Calculated properties

HSE06 predicts that the cesium rhenium fluoride Cs₂ReF₆ (P-3m1) (+0.75% (0001) biaxial strain) has a maximum atom-resolved spin moment of 1.556 Bohr magnetons.
HSE06 gives cubic perovskite TlNiF₃ (+2% equibiaxial strain in (110), other strain components zero) (remark: doubtful: the result may have an error that comes from the set-up or the analysis) a maximum atom-resolved spin moment of 1.808 Bohr magnetons.
HSE06 gives the lanthanum manganese oxide La₂Mn₂O₅ (Pbam) (under +4.5% shear between [001] and [010]) a maximum atom-resolved spin moment of 3.986 Bohr magnetons.
HSE06 gives the chromium telluride CrTe₂ (Pnnm) (-0.5% (001) biaxial strain) (remark: not the ground state) a maximum atom-resolved spin moment of 3.035 Bohr magnetons.
r2SCAN gives La6IrO12 (R-3) (+3% biaxial strain in the (0001) plane, other dimensions held) a maximum atom-resolved spin moment of 1.668 Bohr magnetons, a median ħω of optical transitions of 6.718 eV, a total energy per atom referenced to zero strain of 23.80 meV atom⁻¹ and a half-trace of the in-plane stress tensor (compression negative) of 7.637 GPa.
HSE06 gives Cu₄MnNiGe₂S₈ (Amm2) a maximum atom-resolved spin moment of 4.364 Bohr magnetons.
HSE06 gives MnTaO4 (P2/c) a maximum atom-resolved spin moment of 3.748 Bohr magnetons.
Experimentally, unstrained KCoF3 (P4/mmm) has an ordered moment of 3.33 μB (powder, for Co, neutron diffraction). HSE06 predicts that the potassium cobalt fluoride KCoF₃ (P4/mmm) (uniaxially strained by +1.5% along [001], zero transverse strain) has a maximum atom-resolved spin moment of 2.779 Bohr magnetons.
As measured, CuSO4 (CuSO4 type, Pnma) has an ordered moment of 0.8 μB (for Cu, neutron diffraction). WC predicts that CuSO₄ (C2/c) has a maximum atom-resolved spin moment of 0.631 Bohr magnetons.
r2SCAN predicts that the calcium iron nitride Ca₃FeN₃ (Cmcm) has a maximum atom-resolved spin moment of 2.288 Bohr magnetons.
r2SCANh predicts that InMnGaCl6 (P312) (spins alternating (10-11) planes) has a maximum atom-resolved spin moment of 4.535 Bohr magnetons.
r2SCAN predicts that the iron gallium oxide FeGaO₄ (I4₁md) (+0.8% (001) biaxial strain) has a maximum atom-resolved spin moment of 2.301 Bohr magnetons, a total energy per atom referenced to zero strain of 1.368 meV atom⁻¹ and a half-trace of the in-plane stress tensor (compression negative) of 2.842 GPa.